SrAg2Si2 in I4/mmm was studied in PBE+D3(BJ), where its density of states N(E) averaged over approximately EF ± 0.2 eV equals 0.292 states/eV per atom.

Within MACE-MPA-0 (machine-learned potential), Zr2NiP in P21/m (+0.8% biaxial strain in the (001) plane) is found to have an average volume per atom of 16.8 A^3/atom.

Within DFT (PBE), a sheet of SnSb2Te4 (+1.5% biaxial strain in its plane) is found to have a hole conductivity effective mass (directional harmonic mean) of 0.435 m0.

Within r2SCAN meta-GGA, the lanthanum bismuth aluminum oxide LaBiAl2O6 in #155 is found to have an a of 5.363 Å, a c-axis lattice parameter of 13.04 Å, a ρ_calc of 7.638 g/cm^3 and an average distance from each atom to its closest neighbor of 2.012 Å.

the strontium titanium tin oxide Sr2TiSnO6 in #25 was studied in HSE06+D3(BJ)-ATM, where its calculated bandgap equals 3.88 eV.

InBP2 in #160 (-3% isotropic strain within the (10-10) plane) was studied in DFT (PBE), where its average volume per atom equals 17.9 A^3/atom.

When CrPS4 (C2/m) is measured, the ordered moment is 2.8 μB (for Cr, give or take 0.1, at 3 K, by neutron diffraction, on a powder). CrPS4 in #12 ((001)-plane biaxial strain: -2.25%, cell clamped out of plane) was studied in rev-vdW-DF2, where its hole conductivity effective mass (directional harmonic mean) equals 1.069 m0, its max. atomic spin moment ms equals 2.738 μB, its strain energy Es equals 9.491 meV atom⁻¹ and its half-trace of the in-plane stress tensor (compression negative) equals -3.398 GPa.

Within DFT-LDA, ordered InP0.5As0.5 in #115 (+2% isotropic strain within the (001) plane) is found to have a strain energy Es of 4.947 meV atom⁻¹ and a half-trace of the in-plane stress tensor (compression negative) of 1.510 GPa.

Within DFT (PBEsol), the Na-Cd compound Na3Cd in #225 is found to have a lowest zone-center optical phonon frequency (negative if imaginary) of 74.53 cm-1.

Experiment gives SnCdCu2Se4 (I-42m) a volume of 24.26 Å³/atom (diffraction). Within PBE+D3(BJ), stannite SnCdCu2Se4 is found to have an average volume per atom of 24.5 A^3/atom.

Ni3CoGe2Si2 in #6 was studied in DFT (PBEsol), where its a equals 5.292 Å, its unit-cell parameter b equals 3.259 Å, its c-axis lattice parameter equals 5.722 Å, its ρ_calc equals 7.345 g/cm^3, its average distance from each atom to its closest neighbor equals 2.288 Å and its conventional unit cell angle β equals 90.06 degrees.

A 2D form of ZrSeTe (uniaxial ΔL/L0 = +0.8% along the in-plane direction orthogonal to a shortest lattice vector) was studied in DFT (PBEsol), where its E_vac − EF equals 4.97 eV.